## Ni in Fm-3m, -0.5% biaxial strain in the (111) plane
PBE results
magnetic moment: 0.61 μB/atom
experiment: unstrained Ni (fcc, Fm-3m): saturation moment per atom 0.604 μB

## Ca3PbF8 in Pm-3m
PBE results
lowest zone-center optical phonon frequency (negative if imaginary): 85.76 1/cm
mean electronic dielectric constant ε_∞: 2.527
n_∞ (orientational average): 1.590
birefringence n_∥ − n_⊥ relative to the optic axis: 0.000

## zinc-blende GaP in F-43m
SCAN results
volume per atom: 20.5 Å^3/atom
experiment: volume 20.24 Å³/atom (diffraction)

## GeC (germanium carbide) in P-6m2
r2SCAN results
formation energy: 1.65 eV per atom

## TiTaO4 in I41md
LAK results
magnetic moment: 0.17 μB/atom

## La2CrNiO6 in R-3
PBE+U results
magnetic moment: 0.00 μB/atom

## WMoIrAg in Pmm2
PET-OMat-S (machine-learned potential) results
bulk elastic modulus: 244 GPa

## tetragonal barium dioxide, +1.6% biaxial strain in the (100) plane
PBE0@PBE results
calculated band gap: 4.67 eV